compound; symmetry; system; functional; remark; result; expt.
rock-salt GeS; Fm3̄m, cubic; -; DFT (r2SCAN); -; "Voigt–Reuss–Hill shear modulus 51.87 GPa; Hill Young's modulus E_H 124.1 GPa; elastic stiffness c11 183.5 GPa; elastic stiffness c12 10.32 GPa; elastic stiffness c44 36.31 GPa; ν (Hill average) 0.196"; -
Cs2AgBiBr6; Fm-3m; -; PET-MAD-S 1.6 (machine-learned potential); -; volume 36.4 Å3/atom; -
ordered Mg₀.₅Cd₀.₅S₀.₅Te₀.₅; P3m1, trigonal; (0001) in-plane biaxial strain of +2%; DFT-PBE; -; volume 30.3 Å3/atom; -
Ta₂MoZn; Fm3̄m, cubic; -; DFT-PBEsol; without LO-TO splitting; ω_max(Γ) 207 cm-1; -
chalcopyrite MgSnAs₂; -; -; DFT-PBEsol; -; "volumetric mass density 4.410 g/cm3; average nearest-neighbor distance 2.616 Å; a 6.087 Å; unit-cell edge length c 11.90 Å; mean bond length between the Mg site and its 4 nearest neighbours 2.616 Å"; -
MnZnSe₂; P3m1, trigonal; (112̄0) in-plane biaxial strain of -1.6%; BLYP; -; magnetic moment per atom 1.25 μB per atom; -
Cd₃Al; P4/mmm, tetragonal; in the unit cell of Ga₃Al; PBE+SOC; doubtful; avg. Fermi velocity v_F 11.53 10⁵ m/s; -
Ti₃MoCN; Imm2, orthorhombic; ε_[010] = -3%, uniaxial; AM05; -; electronic density of states near the Fermi level (within about 0.2 eV) 0.582 states/eV per atom; -
FeCl3; -; sheet; DFT-PBE; not the ground state; magnetic moment per atom 1.25 μB per atom; -
zinc-blende InSb; F-43m; +1.5% biaxial strain in the (001) plane; DFT (r2SCAN); -; "ΔE vs. the undeformed cell 2.796 meV/atom; average of the two in-plane principal stresses (tension taken as positive) 0.850 GPa"; -
Ti₅Ge₃; P6₃/mcm, hexagonal; -; MACE-MPA-0 (machine-learned potential); -; volume 16.2 Å3/atom; volume = 16.06 Å³/atom (diffraction)
ZnTiCTe; R3m, rhombohedral; -; DFT-PBE; -; volume 19.8 Å3/atom; -
ordered Ga₀.₅Al₀.₅Bi; P4̄m2, tetragonal; under +3% shear between [100] and [001]; DFT-PBE; -; "ΔE vs. the undeformed cell 2.124 meV/atom; shear stress τ 0.721 GPa"; -
geikielite (MgTiO₃); -; -; PBE0; -; calculated min. direct gap 5.967 eV; band gap = 3.7 eV (geikielite)
ordered Cd₀.₅Hg₀.₅Se; P4̄m2, tetragonal; (001) in-plane biaxial strain of +0.5%; DFT-PBE; -; "ΔE vs. the undeformed cell 0.143 meV/atom; average of the two in-plane principal stresses (tension taken as positive) 0.159 GPa"; -
NbSiC₂; P3m1, trigonal; -; SevenNet-0 (machine-learned potential); -; heat of formation -0.11 eV atom⁻¹; -